Calculated properties

compound; space group; system; expt.; functional; remark; result
Al/Sc-terminated Al₃Sc(111): Al(Me-amd)(C₂H₅)₂* -> Al(C₂H₅)₂* + Me-amd*; -; Me-amd: N,N'-dimethylacetamidinate; -; RPBE//rev-vdW-DF2; -; energy of the transition state relative to the gas-phase reactant 0.61 eV
one Rh atom on suspended single-layer 1T-SnS₂ with a closest-spaced pair of V_S, one per face; -; -; -; rev-vdW-DF2 on r2SCAN+rVV10 geometries; the same calculation in r2SCAN+rVV10 missed its lab check; "binding energy (at its deepest site, against the free atom, positive if bound) 6.12 eV; energy relative to the free atom (at the transition state for passing through) -4.11 eV; energy relative to an adatom on the pristine sheet (at its deepest site) -0.99 eV; energy relative to an adatom on the pristine sheet (at the transition state for passing through) 1.02 eV"
clean Co(0001); -; "reaction Ru(EtCp)2 → C14H17Ru* + H* (by C-H scission; Ru(EtCp)2 = bis(ethylcyclopentadienyl)ruthenium) at a full inhibitor layer of acetic acid (bound by AcOH → C2H3O2* + ½ H2; 6.8 per nm²), less one molecule per cell,, cell footprint 1.47 nm²"; -; r2SCAN+rVV10; not checked against measurements; "transition-state energy (relative to the separated reactants) 0.89 eV; activation barrier (from the adsorbed state) 1.27 eV; shift of the transition-state energy by the inhibitor (inhibited less uninhibited surface, each at its best site) 1.51 eV; reaction energy (from the separated reactants to the adsorbed products) 0.25 eV"
amorphous phase of In-Ga-Zn-O with 3:2:1 cation stoichiometry; -; "15 O atoms (those within 4 Å of the defect) at an O vacancy holding one H (charge -1; as H on metal; the missing O was bonded to 2 In and 2 Ga; nearest metals Ga at 2.0 Å, In at 2.1 Å, In at 2.2 Å, Ga at 2.2 Å and In at 3.5 Å)"; -; DFT (r2SCAN); "not checked against measurements; a learned potential made the glass; metals trap two of the electrons, and in HSE06 such forms are almost never as stable as charge +1; without the cell's charged background, about 0.2 eV higher per unit of positive charge"; mean initial-state O 1s binding-energy shift (relative to the same atoms without the defect) -0.15 eV
CH₃CCH* on Al-terminated θ-CuAl₂(001); -; -; -; rev-vdW-DF2; -; "zero-point energy change on adsorption 0.04 eV; net Bader charge on the adsorbate -1.68 e; work function change on adsorption (one adsorbate per 1.46 nm²) -0.23 eV; highest harmonic wavenumber of the adsorbate 2977 cm-1"
organosilicate glass (SiCOH) with CH3/Si = 2/3 (Si₂₇C₁₈O₄₅H₅₄ model); -; reaction Si-CH3 + HBr → Si-Br + CH4 of one molecule with one Si-CH3 bond, in the product state for a single 1.85 Å bond selected for its low transition-state energy, attacked Si coordinated by 3 O and 1 C, leaving C by 3 H and 1 Si at 110°, 111° and 112° to that bond; -; r2SCAN+rVV10; the glass is a bond-switching model; "Bader charge of the attacked Si 3.15 e; Bader charge of the molecule's Br -0.72 e"
Ag; No. 225; (1 1 1) surface, no reconstruction; work function 4.6 eV (fcc, (111) face, 300 K, UPS secondary electron cutoff); LDA on rescaled PBEsol geometries; not checked against measurements; work function 4.88 eV
gas-phase reaction HF + Si(NH2)(OSiH3)3 → NH3 + SiF(OSiH3)3; -; "second reactant: a molecular model of an amino group on oxide; surface modeled: silicon oxynitride"; -; PW6B95-D3(BJ)//ωB97X-D3(BJ); not checked against measurements; activation enthalpy at 298 K (from separated reactants, singlet path) 3.6 kJ/mol
SiBr₄ + HI → SiBr₃I + HBr protolysis transition state in the gas phase; -; on the singlet surface; -; ωB97X-D3(BJ); -; "H-Br distance (forming bond) 1.94 Å; H-Br Mayer bond order (forming bond) 0.24"
low quartz (SiO₂); -; Cu–N complex (Cuᵢ–N_O), most stable configuration of each charge state; -; hybrid DFT (HSE06); "the supercell may bias an open shell's anisotropy; not checked against measurements"; "slope of the formation energy with tensile biaxial strain in the (001) plane (charge +1, Fermi level at the valence band top) -67 meV/%; slope of the formation energy with tensile strain under uniaxial stress along [100] (charge +1, Fermi level at the valence band top, minimum over orientations) -39 meV/%; slope of the formation energy with tensile strain under uniaxial stress along [100] (charge +1, Fermi level at the valence band top, maximum over orientations) -24 meV/%"
amorphous Si₃N₄ film surface with NH₂ and NH site densities of 4.3 and 4.3 nm⁻², respectively; -; reaction N-H* + Mo(cht)(CO)3 → N-Mo(CO)3(cht·H)* (Mo(cht)(CO)3 = tricarbonyl(cycloheptatriene)molybdenum), at a gas pressure of 10 Pa, in a 1.16 nm² simulation cell; -; transition-state theory on HSE06-D3(BJ)//r2SCAN+rVV10; "r2SCAN+rVV10 missed its lab check on sticking probabilities; a higher saddle may lie on the way; a lower path may exist; its edge-sharing tetrahedra may be unusually reactive; one patch of a glass that a learned potential made; the slab has a lower form; with estimated vibrations"; log10 of the rate constant of the reaction from the adsorbed state in s⁻¹ (250 °C) -3.8
SiCl₂I adsorbed on Si-terminated PtSi(011) (axes b < a < c); -; -; -; rev-vdW-DF2; -; "net Bader charge on the adsorbate -0.17 e; work function change on adsorption (one adsorbate per 1.58 nm²) 0.01 eV; highest harmonic wavenumber of the adsorbate 539 cm-1"
Cl_ad on Cu(111); -; -; -; detailed balance with unit sticking on rev-vdW-DF2; this method missed its lab check on binding energies; "log10 of the desorption rate constant in s⁻¹ (200 °C) -21.4; log10 of the desorption rate constant in s⁻¹ (300 °C) -15.2; log10 of the desorption rate constant in s⁻¹ (400 °C) -10.9"
the gas-phase ion-pair formation e⁻ + MnBr3 → MnBr2⁺ + Br⁻ + e⁻; -; -; -; PBE0-D3(BJ)//ωB97X-D3(BJ); not checked against measurements; thermochemical threshold energy at 0 K 8.14 eV
gas-phase dissociative electron attachment e⁻ + SiMe2Cl → SiMeCl + CH3⁻; -; -; -; CCSD(T)//ωB97X-D3(BJ); not checked against measurements; thermochemical threshold energy at 0 K 2.30 eV
polar orthorhombic (Pca21) ZrO2 with Mo on 6.25% of the cation sites and compensating vacancies on 3.12% of the cation sites; -; stress-free, one quasi-random Zr29Mo2O64 cell, uniform polarization reversal through the tetragonal structure; -; r2SCAN+rVV10; -; "mean travel of the anions relative to the cations 0.569 Å; effective charge of an anion over its travel -1.95 e"